Crystal & Space group & System & Method & Remark & Result & measured \\
\hline
MgCd2Zn2Se5 & R3m & - & MACE-MPA-0 (machine-learned potential) & - & compression modulus 46 GPa & - \\
HgGeSe & Pmn21 & (100) surface, 9.7 Å film & PBEsol+D3(BJ) & - & ionization potential 4.7 eV & - \\
tetragonal BeNaAgSnSe₄ & I4̄, #82 & - & MS0 & - & ΔEf -0.6 eV/atom & - \\
tetragonal SrCoSi & P4/nmm, #129 & - & r2SCAN & - & volume 23 A^3/atom & - \\
TaNO & I41md & (100) surface, 7.8 Å film & HSEsol+SOC & - & computed lowest direct band-gap energy E_dir 3.096 eV & bulk TaNO (C2/m): smallest direct gap = 2.59 eV (powder, optical) \\
MgZr4Se8 & C2/m & - & r2SCAN & - & unit-cell edge length a 13.02 Å; b-axis length 7.547 Å; cell parameter along the c axis 9.172 Å & - \\
Zr3NbPd2 & - & (110) film, about 10 Å thick ({110} on the underlying cubic axes), with Cu for the outermost Pd & r2SCAN & - & WF 3.9 eV & - \\
orthorhombic Tl₄Br₃At & Cmmm, #65 & Cd atom occupying a Tl lattice site (next to 2 At and 4 Br), 1 in 16 & r2SCAN & - & unit-cell edge length a 9.532 Å; b-axis length 13.60 Å; cell parameter along the c axis 4.807 Å; doped-site bond distance d_avg, averaged over the 6 nearest neighbours 3.252 Å; relative change in mean atomic volume -1.403 % & - \\
monoclinic HfTe₄ & C2/c, #15 & Br atom occupying a Te lattice site, 1 in 24 & PBEsol & - & average DOS within approximately ±0.4 eV of the Fermi level 0.285 states/eV per atom & - \\
triclinic BaI₄ & P1̄, #2 & - & PET-OMAD-S (machine-learned potential) & - & ΔEf -1.3 eV/atom & - \\
monoclinic KScTi₂O₆ & C2/c, #15 & (001) surface, 11.7 Å film & HSE06 & - & mean nearest-neighbour distance 1.895 Å; geometric slab thickness excluding atomic radii 9.995 Å; min. internuclear distance 1.764 Å & - \\
orthorhombic Mg₅In & Amm2, #38 & (100) surface, 9.7 Å film & r²SCAN+SOC & doubtful & average DOS within approximately ±0.2 eV of the Fermi level 0.413 states/eV per atom & - \\
monoclinic CrPd₃Au₂ & P2/m, #10 & Fe atom occupying a Cr lattice site, 1 in 4 & PBEsol & - & substitutional energy 0.1 eV & - \\
tetragonal Nb₁₄WZn & P4/mmm, #123 & neutral Zn on the Nb site (site 2 of 5), 32-atom cell & PBEsol & - & average DOS within approximately ±0.4 eV of the Fermi level 0.989 states/eV per atom & - \\
monoclinic HfZr₃O₈ & Pm, #6 & - & MACE-MPA-0 (machine-learned potential) & - & compression modulus 210 GPa & - \\
monoclinic Pd₂PtZn₂O₈ & C2/m, #12 & - & r2SCAN & - & mean interatomic distance between palladium and its 6 nearest neighbouring atoms 2.005 Å; mean interatomic distance between platinum and its 6 nearest neighbouring atoms 2.026 Å & - \\
trigonal Pt₂Au & P3̄m1, #164 & (0001) surface, 13.9 Å film & r2SCAN & - & WF 5.9 eV & - \\
PtCuTe4 & P2/m & neutral Te vacancy (next to 1 Cu and 2 Pt), 48-atom cell, from the pure elements & PBEsol & - & defect formation enthalpy ΔHf 1.5 eV & - \\
Ni & Fm-3m & (111) surface, 18.0 Å film & PBEsol & doubtful & total magnetic moment per atom 0.6 μ_B/atom & - \\
rhombohedral ZrTi₆Sn₄ & R3̄m, #166 & neutral Sn self-interstitial, 33-atom cell, from the pure elements & PBEsol & - & defect formation enthalpy ΔHf 3.3 eV & - \\
orthorhombic SrCd₆Zn₂Ag₂ & Amm2, #38 & - & r2SCAN & - & average DOS within approximately ±0.4 eV of the Fermi level 0.365 states/eV per atom; Hill-averaged shear modulus GH 17.60 GPa; isotropic Young's modulus in the Voigt–Reuss–Hill (VRH) scheme 48.04 GPa; isotropic Poisson ratio (VRH) 0.365; polycrystalline longitudinal sound velocity 3.276 km/s; polycrystalline transverse sound velocity 1.511 km/s & - \\
trigonal SbSe & P3̄m1, #164 & - & HSE06+D3(BJ) & - & computed energy of the lowest unoccupied state relative to the highest occupied state 0.000 eV & - \\
rhombohedral Zr₄S₃OH₄Br₄ & R3m, #160 & - & rev-vdW-DF2 & - & ΔEf -1.5 eV/atom & - \\
rhombohedral LaY₃O₆ & R3, #146 & neutral La-site vacancy, 70-atom cell & r²SCAN+rVV10 & - & total spin moment per cell 3 μB; largest atomic spin magnetic moment 0.615 μB & - \\
delafossite PdCoO₂ & - & Ru atom occupying a Pd lattice site, 1 in 7 & r2SCAN & - & unit-cell edge length a 2.825 Å; cell parameter along the c axis 17.78 Å; doped-site bond distance d_avg, averaged over the 2 nearest neighbours 1.972 Å; relative change in mean atomic volume 0.135 % & - \\
Pt4Cu3Sn & I4/mmm & - & PBEsol & without LO-TO splitting & ω_max(Γ) 226 cm^-1 & - \\
MgZrAg & - & (110) slab, about 12 Å thick (on the ordered crystal's own axes), with Cu for the outermost Ag & r2SCAN & - & average DOS within approximately ±0.2 eV of the Fermi level 0.538 states/eV per atom; degree of spin polarisation around EF -9.57 %; largest atomic spin magnetic moment 0.497 μB & - \\
Mg2TeSe & P4/mmm & - & HSE06 & - & mass per unit volume 4.552 g/cm3; mean nearest-neighbour distance 2.848 Å; mean interatomic distance between selenium and its 6 nearest neighbouring atoms 2.855 Å; mean interatomic distance between tellurium and its 6 nearest neighbouring atoms 2.855 Å & - \\
tetragonal MgSc₅Ir₄ & P4/mmm, #123 & (110) surface, 4.4 Å film & r2SCAN & - & mean nearest-neighbour distance 2.669 Å; geometric slab thickness excluding atomic radii 2.390 Å; min. internuclear distance 2.585 Å & - \\
CaNi4Sb2 & P42/mnm & neutral H interstitial, 28-atom cell & r2SCAN & - & maximum host-atom displacement Δr_max 0.097 Å & - \\
trigonal CsK₂Br₃ & P3̄m1, #164 & - & LDA & - & volume 35 A^3/atom & - \\
tetragonal Y₂Ru₃CoSi₄ & P4̄m2, #115 & neutral Y self-interstitial, 30-atom cell & HSE06 & - & average DOS within approximately ±0.4 eV of the Fermi level 0.285 states/eV per atom & - \\